With PET-OMat-S+D3(BJ) (machine-learned potential), we obtain for ScNbO4 [P-4m2] (at 12 GPa) a volume of 10.1 A^3/atom.
When K3Bi (P63/mmc) is measured, the volume is 45.17 Å³/atom (diffraction). With DFT (PBE), we obtain for cubic K3Bi a volume of 41.5 A^3/atom.
Experiment gives unstrained MoS2 (R3m) a volume of 17.73 Å³/atom (diffraction). Calculations on 3R-MoS2 [R3m] (-0.75% biaxial strain parallel to (0001)) with SevenNet-l3i5+D3(BJ) (machine-learned potential) yield a volume of 17.2 A^3/atom.
Calculations on Co2Ni2CuPd [P3m1] with EAM (force field) yield a volume of 12.0 A^3/atom.
Calculations on CoNi6Cu [P4/mmm] with MACE-MPA-0 (machine-learned potential) yield a volume of 11.1 A^3/atom.
With DFT (PBEsol), we obtain for TiTaNbN3 [Imm2] (+1% uniaxial deformation along [010]) a volume of 10.3 A^3/atom.
Calculations on Co4B3 [C2/c] (+0.5% uniaxial strain along [100]) with PET-OMat-S (machine-learned potential) yield a volume of 8.3 A^3/atom.
Calculations on ZnCu2 [I4/mmm] (+1% biaxial strain parallel to (001)) with DFT (PBE) yield a volume of 12.7 A^3/atom.
Calculations on TaSiCSn [Pmn21] with MACE-MPA-0 (machine-learned potential) (remark: doubtful: it relaxed to a cell whose proportions differ from the given one's by over 8%) yield a volume of 15.7 A^3/atom.
Calculations on ordered Hf0.4Zr0.6N [R-3m] (+1.5% biaxial strain parallel to (0001)) with PET-MAD-S 1.6 (machine-learned potential) yield a volume of 12.2 A^3/atom.
Calculations on ordered Ga0.25Al0.75P0.25As0.75 [Pm] with PET-OMAD-S (machine-learned potential) yield a volume of 22.2 A^3/atom.
With DFT (PBE), we obtain for LaFeCrO4 [R3m] a volume of 13.9 A^3/atom.
As measured, ScPt3 (Pm-3m) has a volume of 15.50 Å³/atom (diffraction). Calculations on L12 ScPt3 [Pm-3m] with DFT (PBEsol) yield a volume of 15.4 A^3/atom.
When TmNi10Si2 (P4/nmm) is measured, the volume is 11.94 Å³/atom (diffraction). Calculations on TmNi10Si2 [P4/nmm] with DFT (PBE) yield a volume of 11.8 A^3/atom.
Calculations on W3MoS8 [P-6m2] with rVV10 yield a volume of 18.6 A^3/atom.
With DFT (PBE), we obtain for LaSi2NbO8 [I-4m2] (+1.5% biaxial strain parallel to (001)) a volume of 12.4 A^3/atom.